DFT results

hexagonal antiperovskite Ba₃SbN(101̄1) surface by r²SCAN (remark: may be polar) => surface energy γ 0.5 J m-2
rutile GeO₂ (P4₂/mnm) by r²SCAN => crystal density 6.22 g/cm³, cohesive energy per atom 5.00 eV/atom [experiment: density 6.239 g/cm³ (α, tetragonal, 293 K), cohesive energy 340.9 kcal/mol, or 4.928 eV per atom (rutile)]
Cd₂Ge₂As₃P(210) surface (C2) by r²SCAN => surface energy γ 0.6 J m-2
Ti₃ZnC₂ MAX phase by GGA-PBEsol => mean atomic volume 12 Å3/atom
TlBi₂F₇ (Cmmm) by r2SCAN+rVV10 => mean atomic volume 19 Å3/atom
FeAl₆ (Cmcm) by r²SCAN => calculated bandgap 0.0 eV
TaZn3 (Pm-3m), (111) surface by r²SCAN => surface energy γ 2.2 J m-2
wurtzite GaP by HSE06, with r2SCAN's spin-orbit correction => calculated absorber band gap in the cell 2.14 eV [experiment: GaP (P63mc): band gap 2.19 eV (nanostructure, film, 10 K, photoluminescence excitation)]
Nd₂Ti₃O₈Cl₂ (Pbcn) by HSE (remark: 4f levels left out) => calculated minimum direct energy gap 4.66 eV
2H-BaNiO3 (P63/mmc) by r2SCAN+U => G 30 GPa, Young's modulus (Y) 81 GPa
CrIr₃ (Pm3̄m) by r²SCAN => bulk modulus K 315 GPa
Ti₃Mo₃B₄(011) surface (Amm2) by r²SCAN => surface energy γ 3.3 J m-2
CdAl₄Sb₄S (I4̄) by r2SCAN+rVV10 => magnetic moment per atom 0.0 μB/atom
Ba(ClO3)2 (Fdd2) by diffusion Monte Carlo on cohesion (with LDA's fixed nodes, against r2SCAN) => ΔE_coh (DMC − DFT) -0.28 eV/atom
SrCaO₂ (P4/mmm) by HSE => calculated minimum direct energy gap 4.94 eV
AgGa(SeO₄)₂(001) surface (C2/m) by r2SCAN+rVV10 => ionization potential 6.2 eV
MnPd₄(121) surface (I4/m) by r²SCAN => surface energy γ 1.5 J m-2
La₂Rh₆B (Fm3̄m) by r²SCAN => mean atomic volume 16 Å3/atom
Sr₂AsF (Pmmn) by r²SCAN => magnetic moment per atom 0.0 μB/atom
Ba₂O(OH)₂(310) surface (C2/m) by r²SCAN => surface energy γ 0.4 J m-2
CaY₆Si₂S₁₄ (P3) by r²SCAN => E_f -2.0 eV/atom
Ti₂InN (P6₃/mmc) by the RPA on formation and cohesion (on r2SCAN's orbitals) (remark: from hcp Ti and fcc In) => RPA energy of formation ΔEf -1.09 eV/atom
Cs₂PtAs₂ (Cmcm) by HSE => calculated minimum direct energy gap 1.79 eV, calculated band-gap energy (incl. SOC) 1.52 eV
CsAsCl4 (Pbcm) by r²SCAN => G 4 GPa, Young's modulus (Y) 11 GPa
Ca₂Fe₇O₁₁ (C2/m) by r2SCANh => E_f -2.0 eV/atom
MgCdSi2P4 (I-4) by G0W0@HSE06 => min. Eg^dir (G0W0, HSE06 start) 2.52 eV, minimum direct gap minus fundamental gap (G0W0 on HSE06) 0.00 eV
Mn₃(PO₄)₂ (P2₁/c) by r2SCAN+U => calculated minimum direct energy gap 3.84 eV
inverse trirutile Cr₂WO₆ by HSE => maximum on-site magnetic moment 2.43 Bohr magnetons, magnetization 0.00 T, energy of the lowest non-ferromagnetic order relative to the ferromagnetic state -15 meV per magnetic atom [experiment: ordered moment 2.14 μB (for Cr, 4.2 K)]
SrPd₂Bi₂(112̄) surface (P2₁/m) by r²SCAN => surface energy γ 0.7 J m-2
Te₁₇Se₁₂(011̄) surface (P1) by r2SCAN+rVV10 (remark: may be polar) => surface energy γ 0.2 J m-2
RbSbS₃ (P2₁) by HSE => calculated minimum direct energy gap 2.53 eV, calculated band-gap energy (incl. SOC) 2.44 eV
BaV₂O₆(131) surface (C222) by r²SCAN => surface energy γ 0.6 J m-2